Compound  Space group  Case  Method  Remark  Result  experiment
Au₂Cu  #63  -  r2SCAN  -  density 16.16 g/cm³; mean distance to the nearest neighbour 2.675 Å; lattice constant a 3.637 Å; lattice constant b 12.38 Å; lattice constant c 4.179 Å  -
ZrCoNiCu  Pmmm  -  r2SCAN  -  bulk modulus 177 GPa  -
C28H20N2O2S2  P21/c  -  HSE06+D3(BJ)  -  computed band gap 1.78 eV  -
USbSe  P4/nmm  -  r2SCAN  -  bulk modulus 70 GPa  -
CsSrCaO6I  R3  -  r2SCAN  -  volume 17.1 Å³/atom  -
Fr2AsOF5  I4mm  -  PBEsol  doubtful: the cell isn't fully relaxed  mean electron effective mass 0.75 m_e  -
FePtO₃  #148  -  LDA  not the ground state  computed band gap 0.00 eV  -
In₂Ga₅P₆Sb  #160  +0.75% isotropic strain within the (0001) plane  HSE06  -  computed smallest direct gap 0.739 eV; energy relative to the unstrained cell 1.202 meV/atom; mean in-plane stress, positive in tension 1.183 GPa  -
ScNbO4  I41/a  -  PBEsol  -  formation energy -3.15 eV/atom  -
Ag3PS4  Pmn21  -  HSE06  -  computed smallest direct gap 2.283 eV  optical gap 2.43 eV (at room temperature, by diffuse reflectance)
Ag7Cu  R-3m  -1% biaxial strain in the (0001) plane  r2SCAN  -  strain normal to the (0001) plane 0.905 %  -
TaAgCu  P4/nmm  -  vdW-DF3-opt2  doubtful: it includes the strain energy of another functional's geometry  formation energy 0.06 eV/atom  -